Simulation summary

Ti10GeSb6 (No. 162)
functional: r2SCAN
average interband ε₂ between 800 and 2500 nm: 40

RhSe4 (No. 14)
functional: r2SCAN+rVV10
shortest Se–Se distance: 2.37 Å
shortest Rh–Se distance: 2.45 Å

Au2Pt5Hf (No. 139)
functional: r2SCAN
remark: metallic, and in good metals electrons carry most of the heat
bulk-to-shear modulus ratio: 3.45
longitudinal wave speed c_L: 3.88 km s⁻¹
shear sound velocity: 1.77 km s⁻¹
Debye-averaged speed of sound: 2.00 km s⁻¹
T_D: 235 K
lower limit of lattice thermal conductivity: 0.64 W m-1 K-1

In2ZnLa4 (No. 166)
functional: r2SCAN
bulk modulus K: 40 GPa

C9H10N4O (No. 2)
functional: r2SCAN+rVV10
volume: 9.3 A^3/atom
lab value: volume 10.15 Å³/atom (293 K, diffraction)

Al9CaSr4 (No. 166)
functional: r2SCAN
remark: metallic, and in good metals electrons carry most of the heat
bulk-to-shear modulus ratio: 1.38
longitudinal wave speed c_L: 5.49 km s⁻¹
shear sound velocity: 3.33 km s⁻¹
Debye-averaged speed of sound: 3.68 km s⁻¹
T_D: 375 K
lower limit of lattice thermal conductivity: 0.79 W m-1 K-1

Y3Rh2In3 (P-62m)
functional: r2SCAN
(ρλ)_max (worst transport axis): 21.0 ×10⁻¹⁶ Ω m²

Nb4Mn6MgO18 (No. 143)
functional: r2SCAN+U
avg. Bader charge (Mg): 1.76 e
avg. Bader charge (Mn): 1.65 e
avg. Bader charge (Nb): 2.80 e
avg. Bader charge (O): -1.27 e

Sr2Cu4SnGe3 (P-4m2)
functional: r2SCAN
formation energy from the elements: -0.35 eV/atom

Mn2YSi3 (No. 63)
functional: r2SCAN
shortest Mn–Si distance: 2.33 Å
shortest Si–Si distance: 2.37 Å
shortest Y–Si distance: 2.95 Å

SnCu6Sc12 (No. 204)
functional: r2SCAN
DOS at the Fermi level: 0.88 per eV per atom

Ge3Se4 (No. 12)
functional: r2SCAN
imaginary part of the interband dielectric function at 0.5 eV: 28
imaginary part of the interband dielectric function at 0.75 eV: 20
imaginary part of the interband dielectric function at 1 eV: 16
imaginary part of the interband dielectric function at 1.25 eV: 8.3
imaginary part of the interband dielectric function at 1.5 eV: 7.2
imaginary part of the interband dielectric function at 2 eV: 11

CrB-type vanadium monoboride
functional: r2SCAN
avg. Bader charge (V): 1.09 e
avg. Bader charge (B): -1.09 e

U3Rb3GeSe8 (No. 166)
functional: r2SCAN+rVV10
calculated band gap E_g: 0.00 eV

Ni2MnTi3(PO4)6 (R3)
functional: r2SCAN+U
⟨V_Bader⟩(Ni): 10.3 Å^3
⟨V_Bader⟩(Mn): 9.5 Å^3
⟨V_Bader⟩(Ti): 6.8 Å^3
⟨V_Bader⟩(P): 2.8 Å^3
⟨V_Bader⟩(O): 15.1 Å^3

Ba3PN (No. 26)
functional: r2SCAN+rVV10
shortest Ba–N distance: 2.53 Å
shortest Ba–P distance: 3.32 Å

BaMg3GeN4 (Cm)
functional: r2SCAN
elastic tensor component C46: -6.9 GPa

SrYPt10 (Pmmm)
functional: r2SCAN
bandgap calculated with spin–orbit coupling (SOC): 0.00 eV

K2PbZrS4 (P2/m)
functional: r2SCAN+rVV10 shifted to the HSE06 gap
calculated onset energy in excess of the band gap E_g: 0.98 eV
threshold energy for direct absorption of 10 per micrometer: 2.56 eV
linear absorption coefficient (direct transitions, 589 nm): 1.0 per μm
ideal PCE at 0.5 μm absorber thickness (direct transitions only): 10.2 %

stibivanite-2M (VSb2O5)
functional: r2SCAN+U
⟨V_Bader⟩(V): 7.9 Å^3
⟨V_Bader⟩(Sb): 20.5 Å^3
⟨V_Bader⟩(O): 14.4 Å^3

MnFeRuGa (Cm)
functional: r2SCAN
magnetization M: 0.00 μ_B/atom

SnIn3Te4 (No. 139)
functional: r2SCAN+rVV10
imaginary part of the interband dielectric function at 0.5 eV: 62
imaginary part of the interband dielectric function at 0.75 eV: 32
imaginary part of the interband dielectric function at 1 eV: 15
imaginary part of the interband dielectric function at 1.25 eV: 7.0
imaginary part of the interband dielectric function at 1.5 eV: 7.7
imaginary part of the interband dielectric function at 2 eV: 18

Ba2SiS4 (barium thiosilicate) (No. 14)
functional: r2SCAN+rVV10 shifted to the HSE06 gap
refractive index in the long-wavelength limit: 2.17
ε_inf: 4.71
real part of the complex refractive index at 589 nm: 2.25
Δn(λ → ∞): 0.023
birefringence Δn at 589 nm: 0.024
V_d: 22

PuInCl5 (No. 15)
functional: r2SCAN+rVV10
VB effective density of states at 300 K: 1.9e+20 cm^-3
ΔE to next VB (same spin): 0.09 eV
absolute VBM↑–VBM↓ separation: 0.07 eV